DFT results

crystal & space group & case & theory & remark & result & measured \\
\hline
scheelite-type SrMoO4 & I41/a & at 16 GPa & DFT-HSE06 & - & lattice constant a 5.195 Å; lattice constant c 11.20 Å; density 5.438 g/cm³; mean distance to the nearest neighbour 1.865 Å; shortest distance from O to its first shell of neighbours 1.750 Å; longest distance from O to its first shell of neighbours 1.750 Å & SrMoO4 (scheelite, I41/a) at ambient pressure: density = 4.662 g/cm³; SrMoO4 (tetragonal, I41/a) at ambient pressure: a = 5.371, c = 11.964 Å \\
Au$_3$BiIn & P3m1, #156 & (0001)-plane biaxial strain: +3% & DFT-r2SCAN & - & lattice constant a 4.792 Å; lattice constant c 5.965 Å; density 12.80 g/cm³; mean distance to the nearest neighbour 2.835 Å; shortest distance from Au to its first shell of neighbours 2.812 Å; longest distance from Au to its first shell of neighbours 3.726 Å & - \\
B$_4$Cr$_3$ & Immm, #71 & - & DFT-r2SCAN & - & lattice constant a 2.897 Å; lattice constant b 2.924 Å; lattice constant c 12.97 Å; density 6.023 g/cm³; mean distance to the nearest neighbour 1.916 Å & a = 2.952, b = 2.986, c = 13.02 Å (diffraction, on the paper's own axes), density = 5.76 g/cm³ (theoretical density) \\
Ta2SnO6 & C2/c & +2% uniaxial strain along [010] & DFT-HSE06 & - & lattice constant a 17.17 Å; lattice constant b 4.963 Å; lattice constant c 5.524 Å; density 8.136 g/cm³; mean distance to the nearest neighbour 1.932 Å; shortest distance from Ta to its first shell of neighbours 1.865 Å & - \\
VMo2TaSe8 & P3m1 & - & r2SCAN+rVV10 & - & lattice constant a 3.357 Å; lattice constant c 26.01 Å; density 6.907 g/cm³; mean distance to the nearest neighbour 2.540 Å; shortest distance from Mo to its first shell of neighbours 2.541 Å; longest distance from Mo to its first shell of neighbours 2.541 Å & - \\
CuIn$_2$Ni$_2$ & P-3m1, #164 & - & DFT-r2SCAN & - & lattice constant a 4.149 Å; lattice constant c 5.302 Å; density 8.624 g/cm³; mean distance to the nearest neighbour 2.521 Å; shortest distance from Cu to its first shell of neighbours 2.509 Å; longest distance from Cu to its first shell of neighbours 2.509 Å & - \\
La2Pt4InSn3 & P-4m2 & - & DFT-r2SCAN & - & lattice constant a 4.601 Å; lattice constant c 10.75 Å; density 11.15 g/cm³; mean distance to the nearest neighbour 2.811 Å & - \\
Fe6In2SnPb3 & Imm2 & at 9 GPa & DFT-r2SCAN & not the ground state & lattice constant a 5.243 Å; lattice constant b 8.918 Å; lattice constant c 9.088 Å; density 10.20 g/cm³; mean distance to the nearest neighbour 2.622 Å; shortest distance from In to its first shell of neighbours 2.622 Å & - \\
Mo$_3$Se$_4$Te$_2$ & P3m1, #156 & under 2 GPa pressure & HSE06+D3 & - & lattice constant a 3.310 Å; lattice constant c 20.12 Å; density 7.470 g/cm³; mean distance to the nearest neighbour 2.563 Å; shortest distance from Te to its first shell of neighbours 2.664 Å; longest distance from Te to its first shell of neighbours 2.664 Å & - \\
Mg$_4$RbSb$_3$ & P4/mmm, #123 & uniaxial [001] strain of -0.5% & DFT-HSE06 & - & lattice constant a 4.716 Å; lattice constant c 11.26 Å; density 3.634 g/cm³; mean distance to the nearest neighbour 2.989 Å; shortest distance from Sb to its first shell of neighbours 2.817 Å; longest distance from Sb to its first shell of neighbours 2.980 Å & - \\
Al4Se4TeS & Pmm2 & -3% biaxial strain in the (100) plane & DFT-r2SCAN & - & lattice constant a 7.217 Å; lattice constant b 6.925 Å; lattice constant c 10.68 Å; density 3.630 g/cm³; mean distance to the nearest neighbour 2.355 Å; shortest distance from Al to its first shell of neighbours 2.207 Å & - \\
Ag2Ta2Se5S & Cm & -2% uniaxial strain along [010] & DFT-r2SCAN & - & lattice constant a 14.81 Å; lattice constant b 3.446 Å; lattice constant c 8.131 Å; density 8.038 g/cm³; mean distance to the nearest neighbour 2.578 Å; shortest distance from S to its first shell of neighbours 2.529 Å & - \\
La3Pt3InGaSn & Pm & - & DFT-r2SCAN & - & lattice constant a 7.544 Å; lattice constant b 4.190 Å; lattice constant c 7.592 Å; density 10.39 g/cm³; mean distance to the nearest neighbour 2.887 Å; β of the conventional cell 119.6 ° & - \\
CoGeMnRh & F-43m, #216 & - & DFT-r2SCAN & - & lattice constant a 5.894 Å; density 9.390 g/cm³; mean distance to the nearest neighbour 2.552 Å & a = 5.89 Å (LiMgPdSn-type (Y-type) cubic Heusler, 300 K, powder XRD) \\
Fe4SiGe3 & Cm & no spin & DFT-PBEsol & - & lattice constant a 11.23 Å; lattice constant b 3.800 Å; lattice constant c 4.819 Å; density 7.793 g/cm³; mean distance to the nearest neighbour 2.357 Å & - \\
CdZn2STe2 & C222 & -1% biaxial strain in the (001) plane & DFT-HSE06 & - & lattice constant a 4.211 Å; lattice constant b 7.153 Å; lattice constant c 9.793 Å; density 5.973 g/cm³; mean distance to the nearest neighbour 2.598 Å; shortest distance from Zn to its first shell of neighbours 2.479 Å & - \\
B11 AgTi & - & - & DFT-r2SCAN & - & lattice constant a 2.898 Å; lattice constant c 8.156 Å; density 7.548 g/cm³; mean distance to the nearest neighbour 2.843 Å; shortest distance from Ti to its first shell of neighbours 2.788 Å; longest distance from Ti to its first shell of neighbours 2.931 Å & a = 4.11 Å (tP4) \\
C4H6N6O3 & C2/c & - & HSE06+D3 & - & lattice constant a 12.77 Å; lattice constant b 8.727 Å; lattice constant c 7.103 Å; density 1.685 g/cm³; mean distance to the nearest neighbour 1.144 Å; β of the conventional cell 112.0 ° & a = 12.844, b = 8.919, c = 6.988 Å (100 K, X-ray diffraction, on the paper's own axes) \\
ClK$_2$N$_2$ & C2/m, #12 & uniaxial [100] strain of +2.25% & DFT-r2SCAN & - & lattice constant a 7.656 Å; lattice constant b 4.190 Å; lattice constant c 7.958 Å; density 1.993 g/cm³; mean distance to the nearest neighbour 2.192 Å; shortest distance from K to its first shell of neighbours 2.758 Å & - \\
ZrPd2NiSi4 & Pm & - & DFT-r2SCAN & - & lattice constant a 5.647 Å; lattice constant b 3.706 Å; lattice constant c 5.802 Å; density 6.631 g/cm³; mean distance to the nearest neighbour 2.397 Å; β of the conventional cell 101.6 ° & - \\
AuGeRhS$_4$ & Imma, #74 & (100)-plane biaxial strain: -2.25% & DFT-HSE06 & - & lattice constant a 7.293 Å; lattice constant b 7.051 Å; lattice constant c 9.740 Å; density 6.641 g/cm³; mean distance to the nearest neighbour 2.349 Å; shortest distance from Au to its first shell of neighbours 2.385 Å & - \\
CrGeV$_6$ & Pm-3, #200 & under 6 GPa pressure & DFT-r2SCAN & - & lattice constant a 4.664 Å; density 7.041 g/cm³; mean distance to the nearest neighbour 2.346 Å; shortest distance from Cr to its first shell of neighbours 2.591 Å; longest distance from Cr to its first shell of neighbours 2.591 Å; change in volume -2.716 % & - \\
Y2Ni4AlSi3 & P-4m2 & - & DFT-PBEsol & - & lattice constant a 3.930 Å; lattice constant c 9.556 Å; density 5.894 g/cm³; mean distance to the nearest neighbour 2.440 Å & - \\
Al$_4$BaO$_8$Pb & Pm, #6 & - & DFT-r2SCAN & - & lattice constant a 5.132 Å; lattice constant b 8.604 Å; lattice constant c 5.284 Å; density 4.724 g/cm³; mean distance to the nearest neighbour 1.856 Å; β of the conventional cell 119.0 ° & - \\